Simulation summary

Within rVV10, A15 PtTi3 is found to have a theoretical band gap of 0.00 eV. Measurements on PtTi3 (Pm-3n) find a band gap of 0 eV (a metal, no gap).
Within HSE12s, W2Co6Al3Cu (I4mm) is found to have a density of states within about 0.4 eV of the Fermi energy of 0.347 states/eV per atom.
orthorhombic LiNaTe (Pnma) was studied in PET-OMat-S (machine-learned potential), where its atomic volume equals 24.8 Å^3/atom. When it is measured, the volume is 25.07 Å³/atom (diffraction).
Within optPBE-vdW, trigonal Bi2STeCl2 (P3m1) is found to have an atomic volume of 31.9 Å^3/atom.
trigonal Al6PAs2Sb3 (P3m1) ((0001) biaxial strain, ε = +1.5%) was studied in M05, where its theoretical band gap equals 1.49 eV.
Ba3NF3 (Pm-3m) was studied in PET-MAD-S 1.6 (machine-learned potential) (remark: without LO-TO splitting), where its highest Γ-point phonon frequency equals 189 cm⁻¹.
Within vdW-DF2, BaV2PdO8 (P-3) (+1% biaxial strain in the (11-20) plane) is found to have a strain energy per atom of 0.598 meV atom⁻¹ and an average in-plane normal stress (+ tensile, − compressive) of 0.825 GPa.
trigonal Cs2PuCl6 (cesium hexachloroplutonate(IV)) (P-3m1) ((11-20) biaxial strain, ε = +2.4%) was studied in HSE06, where its theoretical band gap equals 3.07 eV.